r²SCAN predicts that Ti3SiC2 (P63/mmc) has a cohesive energy per atom of 6.59 eV atom⁻¹. r2SCAN+D4 gives Ce3Pd3Bi4 (I-43d) an enthalpy of formation of -0.90 eV atom⁻¹. r2SCAN with independent particles and r2SCAN's gap, at long wavelengths gives alpha-alumina (R-3c) (with r2SCAN cell and atomic positions) an index of refraction of 1.74 and a Δn of 0.0109. As measured, it has a refractive index of 1.76 (sapphire, birefringent) and a size of the birefringence of 0.008 (corundum, single crystal, visible). G0W0@PBE gives Pb2NbO2(SeO3)2Cl (P2_1) (with r2SCAN cell and atomic positions) a computed minimum direct band gap of 4.39 eV. GGA-PBEsol predicts that C40 vanadium disilicide (P6_422) has a spin contribution to the V magnetic moment of 0.00 μ_B. SCAN predicts that PdCrO2 (R-3m) has a spin contribution to the Cr magnetic moment of 2.32 μ_B. In the lab, it shows an ordered moment of 2.2 μB (for Cr, at 2 K, by neutron diffraction, on a single crystal). r²SCAN gives antifluorite rubidium oxide a cohesive energy per atom of 2.50 eV atom⁻¹. In the lab, it shows a cohesive energy of 2.57 eV per atom. DFT-LDA predicts that L12 trinickel silicide has a modulus of elasticity in shear (isotropic) of 122 GPa, a Young's modulus (isotropic average) of 317 GPa, an isotropic Poisson's ratio of 0.297, an elastic modulus C11 of 374 GPa, an elastic modulus C12 of 203 GPa and an elastic modulus C13 of 203 GPa. Experiment gives it a Young's modulus of 139.3 GPa. GGA-PBEsol gives CaSiN2 (Pbca) an enthalpy of formation of -1.37 eV atom⁻¹. DFT-LDA predicts that GdN (Fm-3m) has a lattice parameter a of 4.881 Å. As measured, GdN (Fm-3m) has a = 4.99 Å (NaCl type). vdW-DF-cx predicts that monazite-type strontium chromate has a lattice parameter a of 6.707 Å, a lattice parameter b of 7.379 Å, a unit-cell edge length c of 8.579 Å and an interaxial angle β of 126.61 degrees. As measured, SrCrO4 (P21/c) has a = 7.065, b = 7.376, c = 6.741 Å (monazite-type, P21/n setting, powder XRD, on the paper's own axes). BLYP predicts that BaY2CuO5 (Pnma) has an ε(0) of 24.6. In the lab, it shows a static permittivity of 9.4 (ceramic, at 12 GHz). optB88-vdW predicts that o-silicon phosphide has a lattice parameter a of 3.544 Å, a lattice parameter b of 20.698 Å and a unit-cell edge length c of 13.741 Å. Measurements on it find a = 3.526, b = 20.563, c = 13.666 Å (293 K, diffraction, on the paper's own axes). RPBE gives BaZnOS (barium zinc oxysulfide) (Cmcm) a lattice parameter a of 4.025 Å, a lattice parameter b of 13.246 Å and a unit-cell edge length c of 6.249 Å. Measurements on BaZnOS (Cmcm) find a = 3.962, b = 12.854, c = 6.117 Å (240 K, diffraction, on the paper's own axes). r²SCAN gives δ-CsPbI3 (Pnma) a computed minimum direct band gap of 2.92 eV. optB86b-vdW gives body-centered cubic vanadium a volume per atom of 13.1 A^3/atom. When it is measured, the volume is 13.94 Å³/atom (diffraction).